Y2HgP2Br2 (space group R3m, No. 160) by LDA (remark: doubtful) => electronic density of states near the Fermi level (within about 0.4 eV) 0.146 states/eV per atom
Hf2W5N7 (space group C2/m, No. 12) by r2SCAN => electronic density of states near the Fermi level (within about 0.4 eV) 0.241 states/eV per atom
CaCdPt5Zn5 (space group P3m1, No. 156) by r2SCAN => electronic density of states near the Fermi level (within about 0.4 eV) 0.393 states/eV per atom
PtMnSb (space group I-4m2, No. 119) by PBE+SOC (remark: not the ground state) => electronic density of states near the Fermi level (within about 0.4 eV) 0.492 states/eV per atom, maximum atom-resolved spin moment 3.879 μ_B [lab value: PtMnSb (F-43m): ordered moment = 4.02 μB (for Mn, XMCD sum rules)]